Calculated properties

cesium magnesium phosphate (P-3) / r²SCAN / V/N: 16.7 A^3/atom; vs experiment: CsMgPO4 (P21/c): volume = 16.86 Å³/atom (200 K, diffraction)
Pd3As5Br21 (P-1) / r²SCAN+rVV10 / E_form: -0.43 eV atom⁻¹
tin (Cmmm) / r²SCAN / magnetic moment: 0.00 Bohr magnetons per atom
W5Os3B2C5 (R3m), spin-restricted / r²SCAN / V/N: 10.7 A^3/atom
PdIF (Pc) / rev-vdW-DF2 / computed E_gap: 0.19 eV
filled skutterudite ThRu4P12 / HSE06 / magnetic moment: 0.00 Bohr magnetons per atom
Li2Ni3RuO8 (C2/m) / r²SCAN+U / largest site-resolved magnetic moment: 1.51 Bohr magnetons / net magnetization: 0.34 T
ordered SrMg0.5Zn0.5Si (Pmc21) / r²SCAN / computed E_gap: 0.00 eV
arsenic pentoxide (C2/c) / r²SCAN / E_form: -1.18 eV atom⁻¹; vs experiment: As2O5 (amorphous): formation enthalpy = -915.9 kJ/mol (298 K)
Gd3ScO6 (R-3) / r²SCAN / magnetic moment: 0.00 Bohr magnetons per atom
Ti2V7Fe (P4/mmm) / r²SCAN / largest site-resolved magnetic moment: 1.52 Bohr magnetons / net magnetization: 0.00 T / spin polarization ratio at the Fermi energy (absolute value): 0.0 %
AgAl2Cl7 (C2) / r²SCAN+rVV10 / E_form: -1.59 eV atom⁻¹
MnTaO4 (P2/c) / r²SCAN+U / largest site-resolved magnetic moment: 3.36 Bohr magnetons / net magnetization: 0.71 T / energy change from FM to the most stable non-FM ordering: 1 meV per magnetic atom
Sr6N3H2I (P-3m1) / r²SCAN / D_calc: 4.35 g/cm³ / formation energy with respect to competing phases: 11 meV/atom / E_coh per atom: 3.52 eV atom⁻¹
Be9B2C4 (R3m) / r²SCAN+rVV10 / D_calc: 2.49 g/cm³ / formation energy with respect to competing phases: 39 meV/atom / E_coh per atom: 5.45 eV atom⁻¹
LiMgMoF6 (Cm) / r²SCAN+U / V/N: 12.1 A^3/atom
Na2TiTeO6 (R3) / r²SCAN / D_calc: 4.26 g/cm³ / formation energy with respect to competing phases: -41 meV/atom / E_coh per atom: 4.74 eV atom⁻¹
YbScAs2 (R-3m) / r²SCAN / V/N: 22.3 A^3/atom
ZrTi (P-6m2) / r²SCAN / E_form: 0.10 eV atom⁻¹
NaIF6 (R-3) / HSE06 / V/N: 19.7 A^3/atom
NaSbSe2 (C2/c) / r²SCAN+rVV10 / computed E_gap: 0.57 eV; vs experiment: NaSbSe2 (Fm-3m): band gap = 1.3 eV (298 K, approximate)
Fe7O12 (R-3) / r²SCAN+U / V/N: 10.0 A^3/atom
NaPbBrF2 (I4mm) / HSE06 / computed minimum direct energy gap: 4.59 eV
Ba2IrNbO6 (Fm-3m) / r²SCAN / −ΔE_rxn for CO2 uptake: 2.00 eV per molecule / first-step CO2 uptake by mass: 5.0 %